DFT results

Ag$_2$RbFrTe$_2$ [P-3m1] (strained +1.12% in shear between [11-20] and [1-100]) was studied in HISS (remark: without LO-TO splitting), where its highest Γ-point phonon frequency equals 132 cm^-1. Within PET-OMat-S (machine-learned potential), CdZn3S2Se2 [Amm2] is found to have a minimum optical phonon frequency ω$_{min}$ at the Γ point (imaginary modes negative) of 43.21 cm^-1. AgInGeTeS3 [P1] was studied in PET-OMat-S (machine-learned potential), where its v$_t$ (polycrystal) equals 1.716 km s⁻¹ and its Debye temperature from elastic constants equals 188.0 K. Ag$_2$ScLaF$_8$ [I4/mmm] was studied in r²SCAN, where its average electronic part of the relative permittivity equals 2.743, its directionally averaged long-wavelength refractive index equals 1.656 and its birefringence n$_∥$ − n$_⊥$ relative to the optic axis equals -0.006. KGeP [P6$_3$mc] was studied in PBEsol+D3, where its formation energy equals -0.33 eV per atom. Within r²SCAN, MgSi$_2$ [R-3m] is found to have a formation energy of 0.03 eV per atom. As measured, InCuO2 (R-3m) has a volume of 13.60 Å³/atom (diffraction). Within PBEsol, delafossite InCuO2 [R-3m] is found to have a mean atomic volume of 13.6 Å³ per atom. BaSrCa4La2Ni2 [I4/mmm] was studied in PBEsol, where its mean atomic volume equals 34.9 Å³ per atom.